Calculated properties

We ran PBEsol on hexagonal manganese zinc telluride MnZnTe2 (space group P-6m2) and found that its lattice constant a is 4.636 Å, its lattice constant c is 6.019 Å, its density is 5.565 g/cm³ and its mean distance to the nearest neighbour is 2.677 Å.
When hcp Mg (space group P6_3/mmc) (ε_biax = -2.4% in the (11-20) plane) is calculated with PBEsol, the lattice constant a is 3.130 Å, the lattice constant c is 5.047 Å, the density is 1.843 g/cm³, the mean distance to the nearest neighbour is 3.111 Å, the shortest distance from Mg to its first shell of neighbours is 3.111 Å and the longest distance from Mg to its first shell of neighbours is 3.240 Å. Measurements on unstrained Mg (P63/mmc) find a density of 1.738 g/cm³ (at STP). Measurements on unstrained Mg (hexagonal, P63/mmc) find a = 3.202 Å.
When rhombohedral NiPt intermetallic (space group R-3m) is calculated with PBE, the lattice constant a is 2.714 Å, the lattice constant c is 12.76 Å, the density is 15.54 g/cm³, the mean distance to the nearest neighbour is 2.641 Å, the shortest distance from Ni to its first shell of neighbours is 2.641 Å and the longest distance from Ni to its first shell of neighbours is 2.714 Å.
We ran r²SCAN on antifluorite Mg2Si and found that its lattice constant a is 6.328 Å, its density is 2.011 g/cm³ and its mean distance to the nearest neighbour is 2.740 Å. In experiments on Mg2Si (Fm-3m), a = 6.338 Å and the density is 1.94 g/cm³ (fluorite, 293 K).
We ran PBEsol on GeSi3C3Sn (space group C2) (+3% biaxial strain in the (001) plane) and found that its lattice constant a is 10.95 Å, its lattice constant b is 4.932 Å, its lattice constant c is 9.441 Å, its density is 4.498 g/cm³, its mean distance to the nearest neighbour is 2.011 Å and its shortest distance from Sn to its first shell of neighbours is 2.207 Å.
When tetragonal lutetium nickel silicide LuNi2Si2 (space group I4/mmm) (ε_biax = -1% in the (001) plane) is calculated with r²SCAN, the lattice constant a is 3.851 Å, the lattice constant c is 9.527 Å, the density is 8.193 g/cm³, the mean distance to the nearest neighbour is 2.408 Å, the shortest distance from Si to its first shell of neighbours is 2.268 Å and the longest distance from Si to its first shell of neighbours is 2.368 Å.
We ran PBEsol on trigonal Ag1 La1 O1 S1 (space group P3m1) (P = 0.5 GPa) and found that its lattice constant a is 4.128 Å, its lattice constant c is 5.769 Å, its density is 5.751 g/cm³, its mean distance to the nearest neighbour is 2.389 Å, its shortest distance from Ag to its first shell of neighbours is 2.395 Å and its longest distance from Ag to its first shell of neighbours is 2.656 Å. When Ag1 La1 O1 S1 (P4/nmm) at ambient pressure is measured, the density is 6.3 g/cm³ (directly measured, not from X-ray cell, measured density).
When rhombohedral silver manganese fluoride AgMnF3 (space group R-3) is calculated with PBE+U, the lattice constant a is 5.733 Å and the lattice constant c is 16.36 Å.
When orthorhombic copper mercury manganese oxide CuHgMnO4 (space group Cmcm) is calculated with PBE+U, the lattice constant a is 5.903 Å, the lattice constant b is 9.434 Å and the lattice constant c is 6.891 Å.
We ran LDA on rhombohedral indium scandium aluminum oxide InSc2AlO6 (space group R3) and found that its lattice constant a is 5.162 Å, its lattice constant c is 13.84 Å, its density is 5.111 g/cm³, its mean distance to the nearest neighbour is 1.956 Å, its shortest distance from Sc to its first shell of neighbours is 2.015 Å and its longest distance from Sc to its first shell of neighbours is 2.171 Å.
We ran PBEsol on rhombohedral C1 Ge1 Mg1 Se1 (space group R3m) and found that its lattice constant a is 3.737 Å, its lattice constant c is 19.25 Å, its density is 4.022 g/cm³ and its mean distance to the nearest neighbour is 2.088 Å.
When trigonal titanium vanadium iodide TiVI6 (space group P-31m) is calculated with PBE+D3(BJ), the lattice constant a is 6.966 Å, the lattice constant c is 6.472 Å, the density is 5.252 g/cm³, the mean distance to the nearest neighbour is 2.755 Å, the shortest distance from I to its first shell of neighbours is 2.754 Å and the longest distance from I to its first shell of neighbours is 2.756 Å.
When monoclinic sodium chromium oxide NaCrO2 (space group C2/m) (ε_biax = -1.5% in the (001) plane) is calculated with PBEsol, the lattice constant a is 4.970 Å, the lattice constant b is 2.936 Å, the lattice constant c is 5.635 Å, the density is 4.537 g/cm³, the mean distance to the nearest neighbour is 2.072 Å and the shortest distance from Na to its first shell of neighbours is 2.315 Å.
We ran PBE on monoclinic Ir2Al9 intermetallic (space group P2_1/c) (uniaxial strain ε = -2.4% along [001]) and found that its lattice constant a is 6.422 Å, its lattice constant b is 6.505 Å, its lattice constant c is 8.554 Å, its density is 5.852 g/cm³, its mean distance to the nearest neighbour is 2.529 Å and its shortest distance from Ir to its first shell of neighbours is 2.459 Å. Experimentally, Ir2Al9 (P21/c) has a = 6.378 Å (X-ray diffraction, on the paper's own axes).
We ran rev-vdW-DF2 on orthorhombic As1 I1 Sn2 (space group Pmc2_1) (uniaxial strain ε = -1.6% along [001]) and found that its lattice constant a is 4.229 Å, its lattice constant b is 4.975 Å, its lattice constant c is 11.93 Å, its density is 5.810 g/cm³, its mean distance to the nearest neighbour is 2.823 Å and its shortest distance from As to its first shell of neighbours is 2.650 Å.
When orthorhombic As1 Ga3 P1 Sb1 (space group Imm2) (uniaxial strain ε = +1.2% along [001]) is calculated with PBEsol, the lattice constant a is 4.045 Å, the lattice constant b is 4.046 Å, the lattice constant c is 17.38 Å, the density is 5.100 g/cm³, the mean distance to the nearest neighbour is 2.459 Å and the shortest distance from Sb to its first shell of neighbours is 2.593 Å.
We ran PBE+U on tetragonal cesium potassium manganese fluoride CsKMnF4 (space group P4/mmm) and found that its lattice constant a is 4.329 Å and its lattice constant c is 14.33 Å.
When CuAl2-type CrSb2 (ferromagnetic) is calculated with PBE, the lattice constant a is 6.533 Å, the lattice constant c is 5.757 Å, the density is 7.989 g/cm³ and the mean distance to the nearest neighbour is 2.847 Å. Experimentally, CrSb2 (loellingite, Pnnm) has a density of 7.24 g/cm³.
We ran r²SCAN on tetragonal TaTiRu3Co3 intermetallic (space group P4mm) (ε_biax = -2% in the (001) plane) and found that its lattice constant a is 3.650 Å, its lattice constant c is 7.634 Å, its density is 11.58 g/cm³, its mean distance to the nearest neighbour is 2.558 Å, its shortest distance from Co to its first shell of neighbours is 2.534 Å and its longest distance from Co to its first shell of neighbours is 2.677 Å.
We ran PBE on monoclinic C3 Si2 Sn1 (space group Cm) (ε_biax = -0.75% in the (001) plane) and found that its lattice constant a is 16.86 Å, its lattice constant b is 3.236 Å, its lattice constant c is 5.683 Å, its density is 4.788 g/cm³, its mean distance to the nearest neighbour is 1.927 Å and its shortest distance from Sn to its first shell of neighbours is 2.086 Å.
We ran PBE+U on Ag3Co3CrO8 (space group R-3m) and found that its lattice constant a is 5.749 Å and its lattice constant c is 17.76 Å.
We ran r²SCAN on hexagonal LuPdIn intermetallic (space group P-62m) (ε_biax = +1% in the (0001) plane) and found that its lattice constant a is 7.703 Å, its lattice constant c is 3.670 Å, its density is 10.47 g/cm³, its mean distance to the nearest neighbour is 2.847 Å, its shortest distance from In to its first shell of neighbours is 2.738 Å and its longest distance from In to its first shell of neighbours is 2.873 Å. Experimentally, unstrained LuPdIn (P-62m) has a = 7.62, c = 3.692 Å (room-temperature powder XRD).
When AgP2 (space group P21/c) (+1% biaxial strain in the (001) plane) is calculated with PBEsol, the lattice constant a is 6.201 Å, the lattice constant b is 5.070 Å, the lattice constant c is 7.710 Å, the density is 5.104 g/cm³, the mean distance to the nearest neighbour is 2.288 Å and the shortest distance from Ag to its first shell of neighbours is 2.466 Å. In experiments on AgP2 (P21/c), a = 6.217, b = 5.059, c = 7.806 Å (on the paper's own axes). In experiments on unstrained AgP2 (P21/c), the density is 5.01 g/cm³.
When orthorhombic sodium iron fluoride NaFeF3 (space group Cmcm) (non-spin-polarized) is calculated with PBE, the lattice constant a is 3.048 Å, the lattice constant b is 9.980 Å, the lattice constant c is 7.306 Å, the density is 4.059 g/cm³ and the mean distance to the nearest neighbour is 2.049 Å. When NaFeF3 (Cmcm) is measured, a = 3.138, b = 10.209, c = 7.459 Å (on the paper's own axes).